C12H4N2Se2 in P-1, same cell size and shape as C12H4N2S2
functional: rVV10
theoretical E_gap: 0.23 eV

Zr3SSe2Te3 in P3m1, same cell size and shape as Pt3SSe2Te3
functional: rev-vdW-DF2
theoretical E_gap: 0.00 eV

Ge4SeTe3 in Pmc2_1, under biaxial strain of +3% in the (001) plane
functional: LDA
theoretical E_gap: 0.40 eV

SnSi5 in C222
functional: LDA
theoretical E_gap: 0.25 eV

RbK3I4 in Cmmm
functional: DSH
theoretical E_gap: 6.44 eV

MgCdZn4O6 in P3, +3% biaxial strain in the (0001) plane
functional: HSEsol
theoretical E_gap: 2.43 eV

Co2Ru4Ni6Cu3 in C2/m
functional: HSE06
theoretical E_gap: 0.00 eV

SrCa3Cu4 in P3m1, ε_[1-100] = -2%, uniaxial
functional: r2SCAN
theoretical E_gap: 0.00 eV

Sc4CoCu2Ga in R-3m
functional: HSE06
theoretical E_gap: 0.00 eV

WNi4 in I4/m, on the lattice of MnNi4
functional: HSE06
theoretical E_gap: 0.00 eV

TaW3S7Se in P3m1
functional: LDA
theoretical E_gap: 0.00 eV

B5SbAs4 in R3m
functional: GFN1-xTB (tight binding)
theoretical E_gap: 0.79 eV

BaMg2Si2O7 in C2/c, -1% uniaxial strain along [100]
functional: DD-r2SCANH
theoretical E_gap: 8.64 eV

Pt4Mn3Fe in I4/mmm
functional: PBEsol+DMFT
remark: not the ground state
theoretical E_gap: 0.00 eV

Mg6Rh2Pt in P-3m1
functional: HSE06
theoretical E_gap: 0.00 eV

Ba5AuZn4 in P4/mmm, ε_[100] = -1.5%, uniaxial
functional: HSE06
theoretical E_gap: 0.00 eV

InAlPAs in Pmm2, +1.5% uniaxial strain along [001]
functional: HSE06@PBE
theoretical E_gap: 1.73 eV

W2MoSe6 in P-6m2
functional: evGW0@r2SCAN
theoretical E_gap: 1.51 eV

Rb3RhO4 in I4/mmm, same cell size and shape as Cs3RhO4
functional: r2SCAN
theoretical E_gap: 0.17 eV

LiLuO2 in I41/amd, +1.5% biaxial strain in the (110) plane, other dimensions held
functional: TASK
theoretical E_gap: 6.13 eV

Ni5Cu7 in P3m1, under biaxial strain of -2.4% in the (0001) plane
functional: PBEsol
theoretical E_gap: 0.00 eV

BaSbO3 in Pm-3m, at 2 GPa
functional: r2SCAN
theoretical E_gap: 0.00 eV
experiment: BaSbO3 (breathing-distorted cubic perovskite, Fm-3m) at ambient pressure: smallest direct gap 2.54 eV (powder, 300 K, diffuse reflectance spectroscopy)

V2NbGa2 in P4/mbm
functional: HSE06
theoretical E_gap: 0.00 eV

ScY6GaN8 in P3m1, same cell size and shape as ScIn6GaN8
functional: SOGGA11-X
theoretical E_gap: 4.31 eV

In4SiS4 in Cc, ε_[010] = +1%, uniaxial
functional: HSE06
theoretical E_gap: 0.90 eV

SrPdS2O in Cmcm, same cell size and shape as SrNiS2O
functional: HISS+SOC
remark: doubtful: it relaxed to a cell whose proportions differ from the given one's by over 8%
theoretical E_gap: 0.75 eV

LaAlSiO5 in C2/c
functional: TASK
theoretical E_gap: 6.13 eV

YIn5AlN7 in R3m
functional: evGW0@r2SCAN
theoretical E_gap: 1.33 eV

InGa3Sb2As2 in P3m1, ε_[1-100] = +3.6%, uniaxial
functional: SG4
theoretical E_gap: 0.00 eV

Sc3IrO6 in R-3, under biaxial strain of +0.5% in the (0001) plane
functional: HSE06
theoretical E_gap: 3.86 eV

HfRe2S3Se2Te in Cm, -1.6% biaxial strain in the (001) plane
functional: HSE06
theoretical E_gap: 0.92 eV

WSe2 in P-6m2, at 2 GPa
functional: rev-vdW-DF2
theoretical E_gap: 1.14 eV
experiment: WSe2 (P-6m2): optical gap 1.66 eV (film, 1 layer, 300 K, micro-photoluminescence)